Calculated properties

At the LDA level, ordered Ba0.5Ca0.5BiO2I [Amm2] (under biaxial strain of +1% in the (001) plane) shows a theoretical band gap of 2.65 eV.
At the r2SCAN level, VZn3 [Fmmm] shows a theoretical band gap of 0.00 eV.
According to evGW0@r²SCAN, chalcopyrite CuBS2 has a theoretical band gap of 2.50 eV. Measurements on it find an optical gap of 3.61 eV (at an unstated temperature, by diffuse reflectance, on a powder).
At the HSEsol level, Li2AgAs [P63/mmc] shows a theoretical band gap of 0.00 eV.
According to PBEsol, La3Sb2Se [P-3m1] has a theoretical band gap of 0.00 eV.
According to HSE06, wurtzite aluminum nitride (-1% axial strain in the [0001] direction) has a theoretical band gap of 5.62 eV. Experimentally, unstrained AlN (wurtzite, P63mc) has a band gap of 6.2 eV (300 K, direct).
At the r2SCAN level, PdNiP [P-62m] (on the lattice of FeNiP) shows a theoretical band gap of 0.00 eV.
At the N12-SX level, Mg3ZnO4 [Pm-3m] (-1% biaxial strain in the (001) plane) shows a theoretical band gap of 4.20 eV.
At the optB88-vdW level, In2Al [I4/mcm] shows a theoretical band gap of 0.00 eV.
At the MGGAC level, sodium hexachlorozirconate [R-3] shows a theoretical band gap of 4.43 eV.
According to HSE06, Y8Si5C [I-4] has a theoretical band gap of 0.00 eV.
According to PBE0+SOC, Au2MgSiTe4 [I-4] has a theoretical band gap of 1.34 eV.